DFT results

Task: estimate the GGA-PBEsol result for ordered Sn₀.₇₅Si₀.₂₅O₂ (space group P2, #3).
Answer: average distance from Sn to its 6 nearest neighbors 2.069 Å and average distance from Si to its 6 nearest neighbors 1.831 Å

Q: What does r²SCAN give for Ag substituting for Na in NaLiAl2O4 (space group C2/m) (1 in 4)?
A: The calculated largest spacing between adjacent energy levels near the Fermi level is 3.939 eV and the calculated energy gap between occupied and unoccupied states is 3.939 eV.

Q: What does GGA-PBEsol give for NaLaZnCd3P4 (space group Pm)?
A: The density ρ is 5.295 g/cm³, the mean NN distance is 2.619 Å, the cell parameter a is 7.008 Å, the unit cell dimension b is 4.206 Å, the cell length c is 7.325 Å and the angle β between the conventional lattice vectors a and c is 90.37 °.

Q: What does DFT-LDA give for the (0001) surface of intermetallic Au₂Cu (space group P3̄m1, #164) (13.2 Å thick layer) (remark: doubtful: it includes the strain energy of another functional's geometry)?
A: The surface energy per unit area is 0.95 J m-2.

Q: What does GGA-PBEsol give for intermetallic SrPdPt₄ (space group P6̄m2, #187)?
A: The mean atomic volume is 18.2 Å^3/atom.

Q: What does DFT-LDA give for the (100) surface of intermetallic NaZn₂Ga₂ (space group I4/mmm, #139) (7.9 Å thick layer)?
A: The mean NN distance is 2.584 Å, the slab thickness between the outermost nuclei is 6.183 Å and the shortest interatomic distance is 2.422 Å.

Q: What does r²SCAN give for a neutral Sn vacancy (VSn) in CdSeSnTe (space group R3m, #160) (periodic cell with 28 atoms)?
A: The DOS within ~0.4 eV of EF is 0.253 states/eV per atom.

Task: estimate the r²SCAN result for antifluorite Rb₂S.
Answer: mean atomic volume 39.1 Å^3/atom
Experiment gives Rb2S (Fm-3m) a volume of 37.31 Å³/atom (diffraction).

Task: estimate the r2SCAN+D3(BJ) result for substitutional Cl on the S site (ClS) (site 2 of 4) in ordered W₀.₅Mo₀.₅SSe (space group Pm, #6) (site fraction 1/8).
Answer: cell parameter a 5.591 Å, unit cell dimension b 3.224 Å, cell length c 12.79 Å, doped-site bond distance d_avg, averaged over the 3 nearest neighbours 2.510 Å and change in cell volume per atom 0.051 %

Q: What does DFT-LDA give for ordered Mg₀.₆Zn₀.₄O (space group R3̄m, #166)?
A: The calculated largest spacing between adjacent energy levels near the Fermi level is 2.493 eV and the calculated energy gap between occupied and unoccupied states is 2.493 eV.

Q: What does GGA-PBEsol give for neutral interstitial Ti (Tiᵢ) in titanium mercury lead carbide (Ti₄HgPbC₂) (space group P6̄m2, #187) (periodic cell with 32 atoms)?
A: The DOS within ~0.4 eV of EF is 0.483 states/eV per atom.

Q: What does LAK give for the (112̄0) surface of ordered In₀.₅Ga₀.₅P (space group P3m1, #156) (4.0 Å thick layer)?
A: The electron affinity (EA) is 3.66 eV.

Task: estimate the revPBE result for the (110) surface of monteponite (CdO) (10.0 Å thick layer).
Answer: workfunction 4.70 eV

Q: What does GGA-PBEsol give for Mg2CdC3N6 (space group C2/m)?
A: The density ρ is 3.368 g/cm³, the mean NN distance is 1.487 Å, the cell parameter a is 5.791 Å, the unit cell dimension b is 10.04 Å, the cell length c is 5.126 Å and the angle β between the conventional lattice vectors a and c is 111.5 °.

Q: What does r2SCAN+rVV10 give for the (112̄0) surface of ordered Sn₀.₅Ge₀.₅Se₀.₅Te₀.₅ (space group R3m, #160) (6.3 Å thick layer) (remark: doubtful: it includes the strain energy of another functional's geometry)?
A: The surface energy per unit area is 0.49 J m-2.

Task: estimate the DFT-LDA result for the (101̄0) surface of hexagonal close-packed Zn (9.1 Å thick layer).
Answer: DOS within ~0.4 eV of EF 0.317 states/eV per atom

Q: What does GGA-PBE give for the (001) surface of niobium tungsten silicide (NbW₂Si₆) (space group C2/m, #12) (9.0 Å thick layer)?
A: The surface energy per unit area is 2.51 J m-2.

Task: estimate the PBE+D3(BJ) result for substitutional Ge on the As site (GeAs) (site 1 of 2) in ordered AlP₀.₆As₀.₄ (space group R3m, #160) (site fraction 1/8) (remark: doubtful: the moment doesn't fit the electron count, so bands are partly filled on this k-mesh).
Answer: calculated largest spacing between adjacent energy levels near the Fermi level 0.780 eV and calculated energy gap between occupied and unoccupied states 0.000 eV

Q: What does GGA-PBE give for the (100) surface of SnSi2CGe2 (space group Imm2) (5.8 Å film)?
A: The workfunction is 4.73 eV.

Task: estimate the revTPSS result for a neutral Si vacancy (VSi) (site 1 of 4) in ordered Hf₀.₂₅Ti₀.₇₅Si (space group Pm, #6) (32-site supercell, all Δμ = 0 relative to the elemental phases) (remark: doubtful: it includes the strain energy of another functional's geometry).
Answer: ΔEf 3.12 eV

Task: estimate the GGA-PBEsol result for a neutral Na vacancy (VNa) in sodium aluminum germanide (NaAlGe) (space group P4/nmm, #129) (24-site supercell, all Δμ = 0 relative to the elemental phases) (remark: doubtful: it includes the strain energy of another functional's geometry).
Answer: ΔEf 1.00 eV

Q: What does GGA-PBEsol give for the (010) surface of C₂Hf₃N (space group Immm, #71) (9.1 Å thick layer)?
A: The DOS within ~0.2 eV of EF is 0.155 states/eV per atom.

Q: What does DFT-LDA give for the (100) surface of intermetallic ZrGa₃ (space group I4/mmm, #139) (3.9 Å thick layer)?
A: The surface energy per unit area is 1.78 J m-2.

Task: estimate the r²SCAN result for the (010) surface of tungsten molybdenum carbide (WMo₂C₃) (space group Cm, #8) (5.8 Å thick layer).
Answer: workfunction 4.43 eV

Q: What does SCAN give for neutral Ge on the Zr site (GeZr) (site 2 of 2) in ordered ZrSi₀.₅Ge₀.₅O₄ (space group C2, #5) (periodic cell with 24 atoms)?
A: The calculated largest spacing between adjacent energy levels near the Fermi level is 2.628 eV and the calculated energy gap between occupied and unoccupied states is 2.628 eV.

Task: estimate the rev-vdW-DF2 result for a sheet of PbSnSe2Te (space group R3m) (1 layer).
Answer: cleaving energy 0.42 J m-2

Task: estimate the LDA (VWN) result for ZrNb2 (space group P-6m2).
Answer: DOS within ~0.4 eV of EF 1.275 states/eV per atom

Q: What does GGA-PBE give for the (001) surface of MgCuAs (space group P4/nmm) (19.0 Å film)?
A: The DOS within ~0.2 eV of EF is 0.084 states/eV per atom.

Q: What does PET-OMat-S (machine-learned potential) give for neutral Al on the Sc site (AlSc) in ordered Sc₀.₂₅Al₀.₇₅N (space group Pm3̄m, #221) (32-site supercell, all Δμ = 0 relative to the elemental phases)?
A: The ΔEf is -0.04 eV.

Q: What does r²SCAN give for the (001) surface of rock-salt GaN (space group Fm-3m) (10.6 Å film) (remark: doubtful: it includes the strain energy of another functional's geometry)?
A: The surface energy per unit area is 1.10 J m-2.

Q: What does GGA-PBE give for yttrium scandium nitride (YSc₄N₅) (space group I4/m, #87) (remark: doubtful: the gap is so narrow that the bands may be crossed or inverted)?
A: The calculated minimum direct energy gap is 0.636 eV.

Task: estimate the PBE+D3(BJ) result for indium aluminum telluride (InAlTe₃) (space group Cm, #8).
Answer: E_f -0.27 eV per atom